Simulation summary

Al5Sb3Se3 in Pmm2
functional: PET-MAD-S 1.6 (machine-learned potential)
remark: without LO-TO splitting
highest Γ-point phonon frequency: 405 cm-1

Al1 Nb1 Ta1 in Imma
functional: hybrid DFT (HSE06)
remark: without LO-TO splitting
highest Γ-point phonon frequency: 511 cm-1

Ag1 C2 Cu1 in C2/m, constrained to the AgCuO<sub>2</sub> lattice
functional: DFT-PBEsol
remark: without LO-TO splitting
highest Γ-point phonon frequency: 823 cm-1

MgCu3B in P63/mmc
functional: PET-OMAD-S (machine-learned potential)
remark: without LO-TO splitting
highest Γ-point phonon frequency: 548 cm-1

BaCaPd in P21/m
functional: DFT (r2SCAN)
remark: without LO-TO splitting
highest Γ-point phonon frequency: 176 cm-1

Al1 Pt2 Sc3 in Immm, under biaxial strain of -3% in the (001) plane, other dimensions fixed
functional: DFT-PBEsol
remark: without LO-TO splitting
highest Γ-point phonon frequency: 409 cm-1

Ge5 Si3 Sn2 in R3m
functional: DFT (r2SCAN)
remark: without LO-TO splitting
highest Γ-point phonon frequency: 394 cm-1

C15 NbCo2 in Fd-3m, +3% uniaxial strain along [111], other dimensions held
functional: DFT (r2SCAN)
remark: without LO-TO splitting
highest Γ-point phonon frequency: 339 cm-1

As1 Ba1 Be1 H1 in P3m1
functional: MACE-MPA-0 (machine-learned potential)
remark: without LO-TO splitting
highest Γ-point phonon frequency: 1387 cm-1

Ag2 Be1 Ge1 S4 in I-4, sheared by +3.38% between the [110] and [001] axes
functional: DFT-PBEsol
remark: without LO-TO splitting
highest Γ-point phonon frequency: 531 cm-1

HfNb2Mo in P4/mmm, +1.5% shear strain between [001] and [100]
functional: DFT (r2SCAN)
remark: without LO-TO splitting
highest Γ-point phonon frequency: 222 cm-1

MgSiAs2 in Cm
functional: PET-MAD-S 1.6 (machine-learned potential)
remark: without LO-TO splitting
highest Γ-point phonon frequency: 428 cm-1

As1 In3 N1 P1 in Imm2
functional: DFT-PBEsol
remark: without LO-TO splitting
highest Γ-point phonon frequency: 398 cm-1

Ca1 F1 H1 O1 in R3m
functional: SevenNet-l3i5 (machine-learned potential)
remark: without LO-TO splitting
highest Γ-point phonon frequency: 3518 cm-1

In2 Mg1 Se6 Zn2 in P1, -2% biaxial strain parallel to (100)
functional: DFT-PBEsol
remark: without LO-TO splitting
highest Γ-point phonon frequency: 317 cm-1

Bi1 Hf1 Mg1 in P4/nmm
functional: hybrid DFT (HSE06)
remark: without LO-TO splitting
highest Γ-point phonon frequency: 232 cm-1

Cs1 I3 V1 in P6<sub>3</sub>/mmc
functional: B3LYP
remark: not the ground state; without LO-TO splitting
highest Γ-point phonon frequency: 207 cm-1

Ge1 Mg1 V1 in P4/nmm
functional: SevenNet-l3i5 (machine-learned potential)
remark: without LO-TO splitting
highest Γ-point phonon frequency: 280 cm-1

Au1 Zn5 in P-62m
functional: hybrid DFT (HSE06)
remark: without LO-TO splitting
highest Γ-point phonon frequency: 200 cm-1

Pd7 Zn1 in I4/mmm
functional: DFT (r2SCAN)
remark: without LO-TO splitting
highest Γ-point phonon frequency: 224 cm-1

LuMoN3 in Ama2
functional: DFT (r2SCAN)
remark: without LO-TO splitting
highest Γ-point phonon frequency: 924 cm-1

TaVIr6Al4 in I4/mmm
functional: hybrid DFT (HSE06)
remark: without LO-TO splitting
highest Γ-point phonon frequency: 407 cm-1

hafnium orthosilicate (HfSiO<sub>4</sub>) in P6<sub>3</sub>mc, constrained to the TiSiO<sub>4</sub> lattice
functional: DFT-PBEsol
remark: without LO-TO splitting
highest Γ-point phonon frequency: 1320 cm-1
experimental value: unstrained HfSiO4 (I41/amd): highest zone-centre phonon = 1018 cm⁻¹ (Raman spectroscopy)

C2HgN2S2 in C2/m, at 0.5 GPa
functional: PET-OMAD-S+D3(BJ) (machine-learned potential)
remark: without LO-TO splitting
highest Γ-point phonon frequency: 2094 cm-1
experimental value: C2HgN2S2 (C2/m) at ambient pressure: highest zone-centre phonon = 2112 cm⁻¹ (Raman spectroscopy)

CsRbMg3SiAs4 in P2
functional: DFT-PBEsol
remark: without LO-TO splitting
highest Γ-point phonon frequency: 371 cm-1

L12 Pt3Ag in Pm-3m, +1.6% biaxial strain in the (001) plane
functional: DFT (r2SCAN)
remark: without LO-TO splitting
highest Γ-point phonon frequency: 197 cm-1

Ge1 Si1 Sn2 in Cm
functional: PET-MAD-S 1.6 (machine-learned potential)
remark: without LO-TO splitting
highest Γ-point phonon frequency: 249 cm-1

Ga1 La1 Ni1 Pt1 in R3m
functional: DFT-PBEsol
remark: without LO-TO splitting
highest Γ-point phonon frequency: 228 cm-1

In3SbSe2 in Immm, at 0.5 GPa
functional: PET-OMat-S (machine-learned potential)
remark: without LO-TO splitting
highest Γ-point phonon frequency: 148 cm-1

PtPd2 in Cmcm, -4.5% uniaxial strain along [001]
functional: hybrid DFT (HSE06)
remark: without LO-TO splitting
highest Γ-point phonon frequency: 215 cm-1

Au1 Nb7 in P4/mmm
functional: MACE-MPA-0 (machine-learned potential)
remark: without LO-TO splitting
highest Γ-point phonon frequency: 210 cm-1

monoclinic hafnium molybdate in C2/c, -1% biaxial strain parallel to (001)
functional: DFT-PBEsol
remark: without LO-TO splitting
highest Γ-point phonon frequency: 1004 cm-1